Computed values

formula; symmetry; case; method; remark; computed min. direct gap [eV]; lab value
defect chalcopyrite HgGa2Se4; I-4; on the r2SCAN+rVV10 structure; B3LYP; -; 2.14; smallest direct gap 1.95 eV (thiogallate, 300 K, optical)
monoclinic NaSbS2; -; -; AM05; -; 0.89; NaSbS2 (alloy, Fm-3m): smallest direct gap 2.0 eV (film, optical absorption)
CaAlSiN3; Cc; on the r2SCAN structure; B3LYP; -; 5.16; CaAlSiN3 (orthorhombic, Cmc21): band gap 4.91 eV
scheelite SrWO4; -; -; GGA-PBE; -; 4.45; -
orthorhombic LaRhO3; -; -; MS2; -; 1.22; band gap 1.35 eV
alpha-LiAlSi2O6; -; -; rev-vdW-DF2; -; 5.62; -
galena (PbS); -; on the r2SCAN+rVV10 structure; evGW0; -; 0.95; smallest direct gap 0.41 eV (rocksalt, 300 K, direct)
Sr2Si5N8; Pmn2_1; on the r2SCAN structure; DD-r2SCANH with spin-orbit coupling; -; 5.40; optical gap 4.4 eV (approximate, reflection spectrum)
OsSb2; Pnnm; on the r2SCAN structure; CAM-B3LYP; -; 3.88; -
orthorhombic Bi2S3; -; -; HSE06+D3; -; 1.92; Bi2S3 (Pnma): smallest direct gap 1.7 eV (electrodeposited film)
Bi2Ge3O9; P6_3/m; -; r2SCANh; -; 4.56; -
wurtz-kesterite Li2ZnSnSe4; -; -; r2SCAN0; -; 3.60; band gap 2.0 eV (monoclinic)
Sm2O3; C2/m; -; revTPSS; 4f levels left out; 3.93; Sm2O3 (B-form, C2/m): optical gap 5.04 eV (film, 298 K, UV absorption edge)
chalcopyrite-type ZnGeP2; -; on the r2SCAN structure; HLE17; -; 1.67; smallest direct gap 2.34 eV (300 K, reflectance spectra)
inverse spinel Fe2TiO4; Imma; -; HSE; -; 1.44; Fe2TiO4 (Fd-3m): band gap 2.12 eV
K2B4O7; P-1; -; HSE; -; 6.58; -
CaZn2P2; P-3m1; -; r2SCAN0; -; 2.78; -
K3B6O10Br; R3m; -; r2SCAN+D4; -; 5.96; -
omeiite (OsAs2); -; -; HSEsol; -; 1.62; -
zinc-blende MnS; -; -; HSEsol; -; 3.30; -
Li2SO4·H2O; P2_1; on the r2SCAN structure; DD-RSH-CAM; -; 11.17; -
monoclinic TlGaSe2; C2/c; on the r2SCAN+rVV10 structure; LC-ωPBE; -; 5.98; -
LiBO2; P21/c; -; AM05; -; 5.34; optical gap 7.56 eV (vacuum-UV transmission cutoff)
Mn5Si3O12; Ia-3d; -; HSEsol; -; 2.82; -